Computed values

Formula, Space group, System, Theory, Remark, Result, observed
MnCoNi14, Amm2, [010] axis strained uniaxially by -1.2%, r2SCAN meta-GGA, -, longest Co bond length in the first coordination shell 2.493 angstrom; avg. transverse strain ε_T 0.334 %, -
Zr3Pd4Sb4, I-42m, -, DFT (PBEsol), -, cell volume per atom 22.4 Å3/atom, -
ordered YTa0.5Nb0.5O4, Pnc2, P = 12 GPa, MACE-MPA-0 (machine-learned potential), -, cell volume per atom 12.4 Å3/atom, -
ZrNbSn2Te8, Pm, -, r2SCAN+D3(BJ), "doubtful: the average over energy may be far from the value at the Fermi level itself, and can even change the other way", density of states within about 0.4 eV of the Fermi energy 0.413 states/eV per atom, -
CsHSb2MoO9, P21/c, -, r2SCAN meta-GGA, -, Voigt–Reuss–Hill shear modulus 16.77 GPa; E_VRH 43.35 GPa; ν_VRH 0.293; polycrystalline longitudinal elastic wave velocity v_l 3.564 km s⁻¹; isotropic aggregate V_S 1.930 km s⁻¹, -
HfPt2Al, Fm-3m, -, r2SCAN meta-GGA, -, cell volume per atom 16.5 Å3/atom, -
ScCoC, P42/mmc, ferromagnetic, r2SCAN-L, doubtful: it includes the strain energy of another functional's geometry, ΔE_f -0.45 eV per atom, -
KAg3ZrSe2S2, Cmm2, "+3% (001) biaxial strain, out-of-plane dimension fixed", GLLB-SC, -, CBM effective mass 0.32 m0, -
CeNiAl2, Cmcm, -, DFT-LDA, -, magnetization M 0.12 μ_B/atom, -
CoFe2Se4, C2/m, -, HSE06 hybrid DFT, -, magnetization M 1.00 μ_B/atom, -
Ti2NbTe4, C2/m, -, PET-OMat-S (machine-learned potential), -, Voigt–Reuss–Hill shear modulus 33.10 GPa; E_VRH 82.36 GPa; ν_VRH 0.244; polycrystalline longitudinal elastic wave velocity v_l 3.796 km s⁻¹; isotropic aggregate V_S 2.208 km s⁻¹; elastic Debye temperature θ_D 251.4 K, -
Pb3SSe2, C2/m, C2/m order, HSE06 hybrid DFT, -, cell volume per atom 28.4 Å3/atom, -
hexagonal GeSb4Te7, P-3m1, +1.5% shear strain between [0001] and [1-100], SCAN+rVV10, doubtful: the gap is so narrow that the bands may be crossed or inverted, calculated minimum direct band gap 0.063 eV, -
NiFe, P4/nmm, -, DFT (PBEsol), -, cell volume per atom 10.7 Å3/atom, NiFe (P4/mmm): volume = 11.49 Å³/atom (diffraction)
C10H4F3NO2S, P21/c, at 4 GPa, rVV10, doubtful, hole eff. mass (directional harmonic avg.) 4.189 m0, -
C4O2Se4, P21/c, P = 6 GPa, BEEF-vdW, -, cell volume per atom 15.9 Å3/atom, -